Ge7C in No. 215; DFT-PBE; ρ_calc 5.234 g cm⁻³; mean NN distance 2.259 Å; a-axis length 5.486 Å; mean distance between the carbon site and the 4 closest atoms 2.134 Å
Pb5Ge7 in No. 5; DFT-r2SCAN; mean atomic volume 26 Å^3/atom
BP in No. 42; DFT (LDA); mean atomic volume 16 Å^3/atom [observed: BP (F-43m): volume = 11.68 Å³/atom (diffraction)]
wurtzite AlAs in No. 186, in the GaAs lattice; DFT-r2SCAN; direction-averaged hole mass m_h (harmonic mean) 0.329 m₀; Hill-averaged shear modulus G_H 44.10 GPa; Hill-averaged Young's modulus 111.3 GPa; elastic constant C11 143.4 GPa; elastic constant C12 53.19 GPa [observed: unstrained AlAs (F-43m): shear modulus = 42.4 GPa, Young's modulus = 116 GPa]